DFT results

compound  space group  lab value  theory  mean atomic volume [Å³ per atom]
ordered MgTe0.5Se0.5  P4/mmm  -  r2SCAN  23.5
CuScS2  I-42d  CuScS2 (P3m1): volume 18.40 Å³/atom (diffraction)  r2SCAN  20.9
Sc4PAsBiSb  P2/m  -  MACE-MPA-0 (machine-learned potential)  22.7
BAl4As4Sb  I-4m2  -  r2SCAN  22.2